DFT results

Ba4SiBr4 (C2/m) / a calculation of effective masses (r²SCAN on HSE06's structure, without spin-orbit coupling) / density-of-states mass of the electrons: 0.86 mₑ / density-of-states mass of the holes: 4.06 mₑ / mean hole mass: 1.78 mₑ / electrons' least distance to the next band, among the states near their edge: 0.59 eV / electron mass in the lightest direction: 0.37 mₑ / electron mass in the heaviest direction: 3.85 mₑ
RbHfSe2 (P-3m1) / r²SCAN+rVV10 / formation energy: -1.44 eV/atom
rhombohedral InGeTe$_{3}$ (#148), temperature: 300 / r²SCAN+rVV10 / lattice thermal conductivity in its best direction at 300 K by the Boltzmann equation in r2SCAN: 2.28 W/(m K) / mean lattice thermal conductivity with one isotope of each element at 300 K by the Boltzmann equation in r2SCAN: 1.76 W/(m K) / share of the heat-carrying phonons' scattering that is by four-phonon collisions at 300 K by the Boltzmann equation in r2SCAN: 6.5 % / free path beyond which half of the heat is carried at 300 K by the Boltzmann equation in r2SCAN: 36.9 nm / lattice thermal conductivity along a at 300 K by the Boltzmann equation in r2SCAN: 2.28 W/(m K) / lattice thermal conductivity along b at 300 K by the Boltzmann equation in r2SCAN: 2.28 W/(m K) [measured: thermal conductivity 0.78 W/(m K) (polycrystal, 295 K, laser flash with Dulong-Petit heat capacity)]
hexagonal GaCaGe (#194) / r2SCAN / density: 4.56 g/cm³ / energy above competing phases: -22 meV/atom / cohesive energy: 3.55 eV/atom / states at Fermi level: 0.24 per eV per atom
trigonal ZnMgCaAs$_{2}$ (#156), temperature: 300 / r²SCAN+rVV10 / lattice thermal conductivity in its best direction at 300 K by the Boltzmann equation in r2SCAN: 5.35 W/(m K) / mean lattice thermal conductivity with one isotope of each element at 300 K by the Boltzmann equation in r2SCAN: 4.91 W/(m K) / share of the heat-carrying phonons' scattering that is by four-phonon collisions at 300 K by the Boltzmann equation in r2SCAN: 9.1 % / free path beyond which half of the heat is carried at 300 K by the Boltzmann equation in r2SCAN: 22.2 nm / lattice thermal conductivity along a at 300 K by the Boltzmann equation in r2SCAN: 5.35 W/(m K) / lattice thermal conductivity along b at 300 K by the Boltzmann equation in r2SCAN: 5.35 W/(m K)
orthorhombic AlScB$_{3}$ (#63) / r2SCAN / magnetic moment: 0.00 μB/atom
tetragonal SnInPd$_{2}$Ba(101) surface (#129) / r2SCAN (remark: perhaps lowered by a distortion) / surface energy: 0.80 J/m2
monoclinic Zr$_{3}$HfO (#12) / r2SCAN / logarithmic mean energy of the phonons that couple in r2SCAN: 16.2 meV / product of λ and the phonons' mean square energy: 142 meV²
monoclinic Au$_{11}$Mn$_{3}$(20$\bar{1}$) surface (#12) / r2SCAN / surface energy: 1.20 J/m2
RbLaS4(001) surface (P4/nbm) / r2SCAN / surface energy: 0.35 J/m2
orthorhombic Ho$_{3}$NTe$_{3}$ (#62) / Meep, on r²SCAN with the gap of HSE06 / wire-grid extinction ratio at 193 nm: 24.5 dB / wire-grid transmittance at 193 nm: 30 %
tetragonal Co$_{4}$YGdB$_{4}$ (#123) / r²SCAN+DMFT at 600 K with a fixed double counting, paramagnetic, with an assumed rate for phonons (remark: with mostly assumed scattering) / resistivity at 600 K by DMFT: 41.9 μΩ cm / paramagnet's Seebeck coefficient at 600 K by DMFT: -10 μV/K